Calculated properties

Task: estimate the HSE06 result for BeZnSe2 [Cm] (+0.8% uniaxial strain along [010]).
Answer: unit cell dimension a 12.65 Å, lattice parameter b 3.845 Å, lattice parameter c 6.662 Å, density ρ 4.830 g cm⁻³, mean nearest-neighbor separation 2.290 Å and shortest bond length from Be to its first coordination sphere 2.219 Å

Task: estimate the PBEsol result for MgZrCoIn [#216].
Answer: unit cell dimension a 6.433 Å, density ρ 7.218 g cm⁻³ and mean nearest-neighbor separation 2.786 Å

Q: What does r²SCAN give for Pb5S2SeTe2 [I4mm] (at 0.5 GPa)?
A: The unit cell dimension a is 4.407 Å, the lattice parameter c is 31.74 Å, the density ρ is 7.728 g cm⁻³, the mean nearest-neighbor separation is 2.936 Å, the shortest bond length from Se to its first coordination sphere is 2.873 Å and the maximum first-shell bond length around selenium is 3.116 Å.

Task: estimate the PBEsol result for Fe3Cu5 [P2/m] (at 4 GPa) (remark: doubtful).
Answer: unit cell dimension a 5.067 Å, lattice parameter b 3.456 Å, lattice parameter c 5.082 Å, density ρ 9.056 g cm⁻³, mean nearest-neighbor separation 2.455 Å and shortest bond length from Fe to its first coordination sphere 2.421 Å

Task: estimate the r²SCAN result for ordered In0.5Ga0.5P [#156] (under biaxial strain of -0.75% in the (0001) plane).
Answer: unit cell dimension a 3.971 Å, lattice parameter c 6.642 Å, density ρ 4.513 g cm⁻³, mean nearest-neighbor separation 2.406 Å, shortest bond length from In to its first coordination sphere 2.492 Å and maximum first-shell bond length around indium 2.554 Å

Task: estimate the r²SCAN result for Ta2V4FeIr [#6] (-0.5% axial strain in the [010] direction).
Answer: unit cell dimension a 4.854 Å, lattice parameter b 4.781 Å, lattice parameter c 4.879 Å, density ρ 11.93 g cm⁻³, mean nearest-neighbor separation 2.458 Å and shortest bond length from Ir to its first coordination sphere 2.677 Å

Task: estimate the HSE06 result for KAgO2 [#47] (under biaxial strain of -3% in the (001) plane).
Answer: unit cell dimension a 2.884 Å, lattice parameter b 3.558 Å, lattice parameter c 5.990 Å, density ρ 4.834 g cm⁻³, mean nearest-neighbor separation 2.189 Å and shortest bond length from O to its first coordination sphere 1.980 Å

Q: What does HSE06 give for In2W3O12 [#60] (under biaxial strain of +1.5% in the (001) plane)?
A: The unit cell dimension a is 13.80 Å, the lattice parameter b is 9.864 Å, the lattice parameter c is 9.698 Å, the density ρ is 4.896 g cm⁻³, the mean nearest-neighbor separation is 1.808 Å and the shortest bond length from O to its first coordination sphere is 1.762 Å.
As measured, In2W3O12 (Pbcn) has a = 13.382, b = 9.614, c = 9.713 Å (diffraction, on the paper's own axes).

Q: What does HSE06+D3 give for MoCl6 [#162] (external pressure of 2 GPa)?
A: The unit cell dimension a is 5.889 Å, the lattice parameter c is 5.410 Å, the density ρ is 3.154 g cm⁻³, the mean nearest-neighbor separation is 2.269 Å, the shortest bond length from Cl to its first coordination sphere is 2.269 Å and the maximum first-shell bond length around chlorine is 2.269 Å.

Task: estimate the r²SCAN result for BaSrZrTiO6 [#216].
Answer: unit cell dimension a 8.129 Å, density ρ 5.688 g cm⁻³, mean nearest-neighbor separation 2.166 Å, shortest bond length from Sr to its first coordination sphere 2.875 Å and maximum first-shell bond length around strontium 2.875 Å

Q: What does r²SCAN+rVV10 give for Mo3VSe3Te5 [#156] (external pressure of 3 GPa)?
A: The unit cell dimension a is 3.426 Å, the lattice parameter c is 26.39 Å, the density ρ is 7.513 g cm⁻³, the mean nearest-neighbor separation is 2.607 Å, the shortest bond length from Se to its first coordination sphere is 2.473 Å and the maximum first-shell bond length around selenium is 2.542 Å.

Task: estimate the r²SCAN result for RhPdAs [#129].
Answer: unit cell dimension a 3.887 Å, lattice parameter c 6.170 Å, density ρ 10.13 g cm⁻³ and mean nearest-neighbor separation 2.413 Å